Simulation summary

compound, space group, system, method, remark, result, experimental value
SnSi5Ge6, C2, +2% biaxial strain in the (010) plane, r2SCAN, doubtful, electron effective mass m* 0.27 m₀, -
wurtzite MgS, P63mc, -, PBEsol, -, atomic volume 22.5 Å³/atom, MgS (Fm-3m): volume = 17.61 Å³/atom (diffraction)